DFT results

Calculations on ThCr2Si2-type BaPd$_{2}$As$_{2}$ (I4/mmm) with HSE06+D3 yield a formation energy per atom of -0.93 eV per atom. Calculations on RuGa$_{2}$ (Fddd) with B3LYP yield a unit-cell parameter a of 4.807 angstrom, a cell parameter along the b axis of 8.376 angstrom and a cell length c of 8.727 angstrom. In the lab, it shows a = 8.19, c = 8.712 Å (orthorhombic TiSi2 type, ceramic, powder XRD, on the paper's own axes). Calculations on AlBr3 (P21/c) with rev-vdW-DF2 yield a formation energy per atom of -1.09 eV per atom. Experimentally, AlBr3 (P21/c) has a formation enthalpy of -527 kJ/mol (298 K). Calculations on spinel Mn ferrite (Fd$\bar{3}$m) with LAK yield a unit-cell parameter a of 8.560 angstrom. Measurements on it find a = 8.5 Å (spinel, 293 K). Calculations on orthorhombic antimony triselenide with GGA-PBEsol yield a formation energy per atom of -0.25 eV per atom. Experiment gives it a formation enthalpy of -127.9 kJ/mol (powder, 298.15 K, direct-synthesis block calorimetry). Calculations on full-Heusler Pd$_{2}$TiSn with BLYP yield an average volume per atom of 17.8 A^3/atom. Calculations on CrB-type nickel monoboride with HSEsol yield a unit-cell parameter a of 2.836 angstrom, a cell parameter along the b axis of 7.314 angstrom and a cell length c of 2.956 angstrom. In experiments on it, a = 2.93 Å (oC8, on the paper's own axes). With rVV10, we obtain for bismuth-I an average volume per atom of 37.4 A^3/atom. Experiment gives it a volume of 35.38 Å³/atom (diffraction).